Calculated properties

formula, symmetry, case, measured, theory, result
C7H5NO5, P-1, under biaxial strain of -0.75% in the (001) plane, "C7H5NO5 (P-1): a = 5.125, b = 8.776, c = 9.267 Å (single crystal, 120 K, single-crystal diffraction, on the paper's own axes)", HSE06+D3, cell length a 5.039 Å; b-axis length 8.747 Å; lattice constant c 9.333 Å; crystal density 1.718 g cm⁻³; mean nearest-neighbour (NN) spacing 1.151 Å; minimum distance from H to its nearest neighbors 0.986 Å
γ-magnesium hydride, Pbcn, -, "a = 4.521, b = 5.438, c = 4.934 Å (295 K, powder diffraction, on the paper's own axes); MgH2 (tetragonal, P42/mnm): density = 1.45 g/cm³ (298 K)", hybrid DFT (HSE06), cell length a 4.471 Å; b-axis length 5.396 Å; lattice constant c 4.892 Å; crystal density 1.481 g cm⁻³; mean nearest-neighbour (NN) spacing 1.903 Å; minimum distance from H to its nearest neighbors 1.903 Å
Al4SnGeTe2, I-4, -, -, hybrid DFT (HSE06), cell length a 6.098 Å; lattice constant c 12.26 Å; crystal density 4.038 g cm⁻³; mean nearest-neighbour (NN) spacing 2.560 Å; minimum distance from Ge to its nearest neighbors 2.470 Å; longest Ge–X distance (X = first-shell neighbor) 2.470 Å
xenon, Fm-3m, -, "a = 6.24 Å (fcc); Xe (solid, Fm-3m): density = 3.78 g/cm³ (solid, cryogenic)", HSE06+D3, cell length a 6.615 Å; crystal density 3.013 g cm⁻³; mean nearest-neighbour (NN) spacing 4.678 Å; minimum distance from Xe to its nearest neighbors 4.678 Å; longest Xe–X distance (X = first-shell neighbor) 4.678 Å